Calculated properties

| compound | symmetry | system | method | remark | highest optical phonon frequency at Γ [cm^-1] | observed |
|---|---|---|---|---|---|---|
| triclinic LiS8 | P-1 | under an applied pressure of 6 GPa | r²SCAN+D3(BJ) | without LO-TO splitting | 735 | - |
| rhombohedral BaB2PbO6 | R-3 | - | HISS | without LO-TO splitting | 1269 | - |
| anhydrite (calcium sulfate) | Cmcm | ε_[100] = -1.6%, uniaxial | r²SCAN | without LO-TO splitting | 1157 | unstrained CaSO4 (Cmcm): highest zone-centre phonon = 1160 cm⁻¹ (Raman) |
| tetragonal La2CuZnAl6 | P4mm | - | PET-OMat-S (machine-learned potential) | without LO-TO splitting | 339 | - |